DFT results

barium neodymium niobate (Ba2NdNbO6) (C2/m, monoclinic); DFT-PBEsol; length of lattice vector a 10.36 Å; cell parameter along the b axis 5.985 Å; c 6.052 Å; D_calc 6.594 g/cm^3; average nearest-neighbor distance 2.162 Å; β angle of the conventional unit cell 125.3 °; vs experimental value: b = 6.045 Å (X-ray powder diffraction, on the paper's own axes); Ba2NdNbO6 (Fm-3m): density = 6.534 g/cm³
SnSiO4 (C2/m, monoclinic), +1% equibiaxial strain in (100); DFT-PBEsol; length of lattice vector a 12.11 Å; cell parameter along the b axis 5.864 Å; c 8.213 Å; D_calc 2.999 g/cm^3; average nearest-neighbor distance 1.697 Å; minimum distance from Sn to its nearest neighbors 1.912 Å
Cu5Zn (P-3m1, trigonal), +1.2% equibiaxial strain in (11-20); DFT-PBEsol; length of lattice vector a 2.568 Å; c 12.59 Å; D_calc 8.949 g/cm^3; average nearest-neighbor distance 2.524 Å; minimum distance from Zn to its nearest neighbors 2.524 Å; longest center-to-vertex distance in the Zn coordination polyhedron 2.622 Å
K3FeSi2O7 (P63/mmc); PBE+U; length of lattice vector a 5.587 Å; c 13.64 Å
Mg2SnSiN4 (I-4, tetragonal), +1% equibiaxial strain in (001); DFT-PBEsol; length of lattice vector a 4.758 Å; c 8.671 Å; D_calc 4.254 g/cm^3; average nearest-neighbor distance 1.889 Å; minimum distance from Mg to its nearest neighbors 2.080 Å; longest center-to-vertex distance in the Mg coordination polyhedron 2.127 Å
BaSrTi2O6 (R3m), +2% biaxial strain in the (0001) plane; DFT-PBEsol; length of lattice vector a 5.696 Å; c 13.61 Å; D_calc 5.427 g/cm^3; average nearest-neighbor distance 2.054 Å; minimum distance from Ti to its nearest neighbors 1.887 Å; longest center-to-vertex distance in the Ti coordination polyhedron 2.117 Å
K2BiCPO7 (P21/m, monoclinic), +4.5% [100] uniaxial strain; DFT-PBEsol; length of lattice vector a 6.117 Å; cell parameter along the b axis 7.057 Å; c 9.632 Å; D_calc 3.533 g/cm^3; average nearest-neighbor distance 1.699 Å; minimum distance from C to its nearest neighbors 1.249 Å
K2LiMnF6 (Fm-3m); DFT-PBEsol; length of lattice vector a 7.969 Å; D_calc 3.334 g/cm^3; average nearest-neighbor distance 2.122 Å
NbMoS3Se (P3m1, trigonal), +2.4% equibiaxial strain in (0001); PBE+D3(BJ); length of lattice vector a 3.329 Å; c 12.07 Å; D_calc 5.218 g/cm^3; average nearest-neighbor distance 2.471 Å; minimum distance from Nb to its nearest neighbors 2.454 Å; longest center-to-vertex distance in the Nb coordination polyhedron 2.593 Å
siderite (FeCO3) (R-3c); DFT-r2SCAN; length of lattice vector a 4.704 Å; c 15.00 Å; D_calc 4.014 g/cm^3; average nearest-neighbor distance 1.459 Å; minimum distance from O to its nearest neighbors 1.291 Å; longest center-to-vertex distance in the O coordination polyhedron 1.291 Å; vs experimental value: a = 4.689, c = 15.373 Å (siderite, calcite type), density = 3.9 g/cm³ (siderite)
AgFeSbO4 (P4322, tetragonal); PBE+U; length of lattice vector a 6.598 Å; c 8.566 Å
BaGd2Se4 (Pnma, orthorhombic); PBE+U; length of lattice vector a 12.89 Å; cell parameter along the b axis 4.262 Å; c 15.35 Å